crystal; symmetry; system; measured; theory; remark; result
Ga3Te2Se; C2/m; Ge substituting for Ga (next to 1 Ga, 2 Se and 1 Te), 1 in 18; Ga3Te2Se (alloy, C2/m): band gap = 1.78 eV (nanostructure, room-temperature photoluminescence); PBE+D3(BJ); -; "computed widest gap near the Fermi level 0.475 eV; computed gap between filled and empty levels 0.000 eV"
rhombohedral indium zinc sulfide; R3m; Sb(S) defect (next to 3 In), 6.25% Sb; undoped ZnIn2S4 (R3m): band gap = 2.86 eV (300 K, direct, allowed, optical); HSE06; doubtful: a missing or small moment may come from starting with too little spin, or none; "computed widest gap near the Fermi level 1.335 eV; computed gap between filled and empty levels 0.000 eV; net spin moment of the cell 0.000 μB; largest spin moment on one atom 0.000 μB"
monoclinic In1 N6 Sc4 Y1; C2; O(N) defect (site 2 of 3), 1 in 18; -; r²SCAN+D3(BJ)-ATM; -; "computed widest gap near the Fermi level 1.216 eV; computed gap between filled and empty levels 0.000 eV"
15R-silicon carbide; -; N(C) defect (site 2 of 5), 1 in 20; undoped SiC (15R, R3m): band gap = 3.0 eV (indirect); SCAN; -; "computed widest gap near the Fermi level 1.955 eV; computed gap between filled and empty levels 0.000 eV"
monoclinic Al4 As5 Ga2 P1; Cm; Sb(As) defect (site 1 of 5), 1 in 15; -; HSE06@PBE; -; "computed widest gap near the Fermi level 1.734 eV; computed gap between filled and empty levels 1.734 eV"
monoclinic Cd3 Mg1 S4; P2_1/m; Te(S) defect (next to 6 Cd), 1 in 16; -; LAK; -; "computed widest gap near the Fermi level 0.887 eV; computed gap between filled and empty levels 0.887 eV"
monoclinic FePO4; P21/c; -; -; PBE; -; "computed widest gap near the Fermi level 0.986 eV; computed gap between filled and empty levels 0.986 eV"
beta-gallium(II) sulfide; P6_3/mmc; -; band gap = 2.59 eV (beta polytype, hexagonal, 77 K); PBE+rVV10L; -; "computed widest gap near the Fermi level 1.503 eV; computed gap between filled and empty levels 1.503 eV"
YNbO4; P21; neutral Li interstitial, 24-atom cell; undoped YNbO4 (monoclinic fergusonite, C2/c): band gap = 4.56 eV (powder, 300 K, diffuse reflectance); TPSS; -; "computed widest gap near the Fermi level 2.528 eV; computed gap between filled and empty levels 0.028 eV"
hexagonal Al1 B1 N1 P1; P-6m2; -; -; r²SCAN+D3(BJ); -; "computed widest gap near the Fermi level 0.521 eV; computed gap between filled and empty levels 0.521 eV"
perovskite potassium magnesium hydride; -; V(H)× defect, 40-atom cell; -; PBEsol; -; "computed widest gap near the Fermi level 1.554 eV; computed gap between filled and empty levels 0.235 eV"
LiGe2N3; Cmc21; -; band gap = 4.16 eV; HSE06; -; "computed widest gap near the Fermi level 4.378 eV; computed gap between filled and empty levels 4.378 eV"
trigonal Cd1 Mg3 O6 Zn2; P31m; Li(Zn) defect, 1 in 6; -; PBEsol; -; "computed widest gap near the Fermi level 1.633 eV; computed gap between filled and empty levels 0.000 eV"
triclinic potassium molybdate(VI); P-1; Sr(K) defect (site 2 of 2), 1 in 8; -; r2SCAN; -; "computed widest gap near the Fermi level 3.635 eV; computed gap between filled and empty levels 0.257 eV"
gamma-germanium(IV) nitride; Fd-3m; V(Ge)× defect (4-fold site), 28-atom cell; -; PBEsol; -; "computed widest gap near the Fermi level 1.469 eV; computed gap between filled and empty levels 0.251 eV"
trigonal Al1 In2 P3; P3m1; Zn(In) defect (site 1 of 2), 1 in 8; -; r2SCAN; -; "computed widest gap near the Fermi level 1.670 eV; computed gap between filled and empty levels 0.000 eV"
rhombohedral Al5 As2 P3; R3m; Sn(As) defect (site 1 of 2), 1 in 6; -; r2SCAN; doubtful: the moment doesn't fit the electron count, so bands are partly filled on this k-mesh; "computed widest gap near the Fermi level 0.439 eV; computed gap between filled and empty levels 0.000 eV"
hexagonal Mo1 Se4 W1; P-6m2; V(Se)× defect (next to 3 Mo), 24-atom cell; Mo0.5W0.5Se2 (monolayer, P63/mmc): optical gap = 1.65 eV (monolayer, 12 K, photoluminescence); HSE06@PBE; -; "computed widest gap near the Fermi level 0.772 eV; computed gap between filled and empty levels 0.772 eV"
rock-salt CsCl; Fm-3m; Se substituting for Cl, 1 in 16; undoped CsCl (Pm-3m): band gap = 8.3 eV; HSE06; -; "computed widest gap near the Fermi level 3.084 eV; computed gap between filled and empty levels 1.529 eV; net spin moment of the cell 1 μB; largest spin moment on one atom 0.513 μB"
rhombohedral Al3 Ga1 O8 Zn2; R-3m; O(i)× defect, 28-atom cell; -; PW91; -; "computed widest gap near the Fermi level 3.170 eV; computed gap between filled and empty levels 3.170 eV"
BaSrTi2O6; R3m; -; Ba0.5Sr0.5TiO3 (alloy, Pm-3m): optical gap = 3.05 eV (film, spin-coated at 5500 rpm on Si, annealed at 850 C, Tauc plot from reflectance); PBE; -; "computed widest gap near the Fermi level 2.157 eV; computed gap between filled and empty levels 2.157 eV"
trigonal As5 Ga6 P1; P3m1; Si(As) defect (site 1 of 5), 5% Si; -; HSE06; -; "computed widest gap near the Fermi level 1.236 eV; computed gap between filled and empty levels 0.000 eV"
InI; C2/c; Cd substituting for In, 1 in 14; -; PBEsol; doubtful; computed widest gap near the Fermi level 0.319 eV
rhombohedral B1 Be2 F2 K1 O3; R32; Cl(F) defect, 1 in 8; undoped B1 Be2 F2 K1 O3 (R32): optical gap = 8.45 eV (UV absorption edge); HSE06@PBE; -; "computed widest gap near the Fermi level 7.343 eV; computed gap between filled and empty levels 7.343 eV"